Within LDA, HgMgS2 (No. 115) is found to have an elastic Debye temperature of 213.0 K. When ZrC (Fm-3m) is measured, the volume is 12.98 Å³/atom (298 K, diffraction). Within PET-OMAD-S (machine-learned potential), rock-salt zirconium carbide (No. 225) is found to have a volume of 13 Å³ per atom. Within PBEsol, AlB3N4 (No. 215) is found to have a formation energy of -1.1 eV per atom. Al6WTa (No. 65) was studied in r2SCAN, where its volume equals 15 Å³ per atom. Zn2HgS3 (No. 119) was studied in PBEsol, where its elastic Debye temperature equals 260.4 K. CsCl-type CdSc was studied in LDA, where its bulk modulus equals 85 GPa. In the lab, unstrained Li (bcc, Im-3m) shows a resistivity of 9.32 μΩ cm (295 K, residual resistivity subtracted). Within r2SCAN, bcc lithium (-4.5% (001) biaxial strain) is found to have a resistivity at 300 K of 10 μΩ cm. Experimentally, CuLaO2 (R-3m) at ambient pressure has a volume of 18.10 Å³/atom (diffraction). Within CHGNet 0.3.0 (machine-learned potential), delafossite CuLaO2 (No. 166) (external pressure of 16 GPa) is found to have a volume of 16 Å³ per atom. Rh3Hf (No. 221) was studied in PBEsol, where its resistivity at 300 K equals 12 μΩ cm. Experiment gives PbTiO3 (P4mm) a volume of 12.62 Å³/atom (298 K, diffraction). tetragonal lead titanate was studied in LAK, where its volume equals 14 Å³ per atom. When unstrained NaRhO2 (R-3m) is measured, a = 3.097, c = 15.527 Å (diffraction). Within PBEsol, O3-NaRhO2 (R-3m) (+2% biaxial strain in the (11-20) plane) is found to have a lattice constant c of 15.58 Å, a density of 5.917 g/cm³, a mean distance to the nearest neighbour of 2.149 Å, a shortest distance from Rh to its first shell of neighbours of 2.066 Å, a longest distance from Rh to its first shell of neighbours of 2.082 Å and a strain normal to the (11-20) plane of -1.183 %. AlB2N2P (No. 119) (-2.4% (001) biaxial strain) was studied in HSE06@PBE, where its calculated band gap equals 1.8 eV. hcp potassium (No. 194) was studied in PBEsol, where its resistivity times mean free path, ρλ (in the basal plane) equals 21.60 10⁻¹⁶ Ω m² and its resistivity times mean free path, ρλ (along c) equals 21.84 10⁻¹⁶ Ω m². zinc-blende boron phosphide (-2% [111] uniaxial strain) was studied in GFN1-xTB (tight binding), where its energy relative to the unstrained cell equals 5.518 meV/atom and its uniaxial stress, positive in tension equals -7.473 GPa. Within r2SCAN, TaVN2 (No. 44) (remark: doubtful) is found to have a density of states within about 0.2 eV of the Fermi level of 0.066 states/eV per atom. Zn3CdO4 (No. 215) was studied in PBEsol, where its lowest optical phonon at the zone centre (negative if imaginary) equals 93.15 cm⁻¹. zinc-blende beryllium selenide (-1.2% [110] uniaxial strain) was studied in GFN1-xTB (tight binding), where its energy relative to the unstrained cell equals 1.334 meV/atom and its uniaxial stress, positive in tension equals -2.126 GPa. Experimentally, SrO (Fm-3m) has an electron mass of 0.77 m_e (polaron, Hall mobility). NaCl-type strontium oxide was studied in PBE, where its mean electron effective mass equals 0.53 electron masses. In experiments on PbSe (Fm-3m), the thermal conductivity is 1.7 W/(m K) (cubic, single crystal, 300 K). Within PBEsol, rock-salt lead selenide is found to have a mean lattice thermal conductivity at 300 K of 1.951 W/(m K) and a mean lattice thermal conductivity at 300 K with a single isotope of each element of 1.961 W/(m K). As measured, CuS (Cmcm) has a volume of 16.71 Å³/atom (8 K, diffraction). copper(II) sulfide (No. 194) was studied in PBEsol, where its volume equals 14 Å³ per atom. rock-salt magnesium sulfide was studied in HSE06@PBE, where its calculated band gap equals 3.9 eV. Within r2SCAN+D3(BJ), H2CdO2 (P-3m1) (-2.4% biaxial strain in the (0001) plane) is found to have a mean electron effective mass of 0.34 electron masses. T2-MgAl2C2 (P-3m1) was studied in HSE06@PBE, where its calculated band gap equals 2.5 eV. Experimentally, unstrained RuO2 (P42/mnm) has a resistivity of 35 μΩ cm and a resistivity of 36 μΩ cm (along c, 295 K, AC four-probe). Within r2SCAN, RuO2 (P42/mnm) (-1.5% biaxial strain in the (001) plane) is found to have a resistivity from phonons at 300 K (in the basal plane) of 26.15 μΩ cm, a resistivity from phonons at 300 K (along c) of 33.14 μΩ cm, an electron-phonon coupling constant λ of 0.484 and an electrons' mean free path at 300 K of 6.404 nm. When unstrained TiB2 (P6/mmm) is measured, the band gap is 0 eV (a metal, no gap). Within r2SCAN, titanium diboride (No. 191) (at the lattice parameters of ZrB2) is found to have a calculated band gap of 0.0 eV. Within PBEsol, ZnCdSSe (No. 160) is found to have a formation energy of -0.7 eV per atom. GaBAs2 (No. 160) (+1.5% [0001] uniaxial strain) was studied in PBEsol, where its lattice constant a equals 3.680 Å, its lattice constant c equals 18.76 Å, its density equals 5.218 g/cm³, its mean distance to the nearest neighbour equals 2.187 Å, its shortest distance from B to its first shell of neighbours equals 2.080 Å and its longest distance from B to its first shell of neighbours equals 2.223 Å. Sr-122 (No. 69) was studied in LDA, where its density of states within about 0.4 eV of the Fermi level equals 0.731 states/eV per atom. Within r2SCAN, VWC2 (No. 25) is found to have a lowest optical phonon at the zone centre (negative if imaginary) of 205.6 cm⁻¹. TiAgCuAl (P4mm) was studied in EAM (force field), where its bulk modulus equals 102 GPa. Within PBEsol, VTa2N3 (No. 187) (remark: without LO-TO splitting) is found to have a highest zone-center phonon frequency of 644 cm⁻¹. tetragonal potassium bifluoride (external pressure of 8 GPa) was studied in HSE06@PBE, where its calculated band gap equals 10.3 eV.